Calculated properties

[r2SCAN+D3(BJ)] TaNi2Te2 (space group #62): average volume per atom = 19.6 Å³/atom; vs lab value: volume 19.68 Å³/atom (diffraction)
[HSE03] Au5Cu2 (space group C2/c): density of states N(E) averaged over approximately E_F ± 0.4 eV = 0.260 states/eV per atom
[GGA-PBEsol] Pt2Ge (space group #157), Ru at the Pt position (11-fold site), 1 in 18: energy of substitution = 1.07 eV
[BEEF-vdW] Co5CuGa4(101) surface (space group #123), 11.1 Å film: density of states N(E) averaged over approximately E_F ± 0.2 eV = 0.788 states/eV per atom, degree of spin polarisation around E_F = -37.18 %, maximum spin magnetic moment on a single atom = 1.617 μB
[SevenNet-l3i5 (machine-learned potential)] V10Co (space group C2/m): bulk elastic modulus = 177 GPa
[HSE] CdGeN2 (cadmium germanium nitride) (space group #122), Ag at the Cd position, 10% Ag (remark: doubtful): theoretical widest band gap in the vicinity of the Fermi level = 1.048 eV
[HSE] Na4AgI5 (space group #166): theoretical E_g^dir = 3.711 eV
[GGA-PBEsol] HfTi3Al2C2 (space group #156), Mg at the Ti position (site 3 of 3), 1 in 12: density of states N(E) averaged over approximately E_F ± 0.4 eV = 0.458 states/eV per atom